Simulation summary

Q: What does PBEsol give for InAl4As2Sb3 in Cm (+2% uniaxial strain along [010])?
A: The computed minimum direct band gap is 0.869 eV.

Task: estimate the LDA result for Pb<sub>5</sub>ZnSe<sub>6</sub> in C2/m.
Answer: computed minimum direct band gap 0.769 eV

Q: What does AM05 give for Sr<sub>2</sub>CdSb<sub>2</sub> in Cmc2<sub>1</sub> (+1% uniaxial strain parallel to [001])?
A: The computed minimum direct band gap is 0.688 eV.

As measured, GaTe0.5Se0.5 (alloy, monoclinic, C2/m) has a band gap of 1.8 eV (nanostructure, photoluminescence).
Task: estimate the LDA result for Ga<sub>2</sub>TeSe in R3m.
Answer: computed minimum direct band gap 0.233 eV